Computed values

## AsBa<sub>4</sub>ITe<sub>2</sub> (space group I4/mmm), using the Ba<sub>4</sub>SbTe<sub>2</sub>I cell parameters
HSE06 results
computed band gap: 1.47 eV

## As<sub>2</sub>CaGeO<sub>8</sub> (space group C2/m)
mTASK results
computed band gap: 4.81 eV

## CrNbO<sub>6</sub>Sr<sub>2</sub> (space group C2/m), +1% axial strain in the [010] direction
CAM-B3LYP results
remark: not the ground state
computed band gap: 6.60 eV
measured: unstrained CrNbO6Sr2 (Fm-3m): band gap = 2.36 eV (diffuse reflectance)

## CN (space group Pnnm)
r²SCAN results
computed band gap: 4.10 eV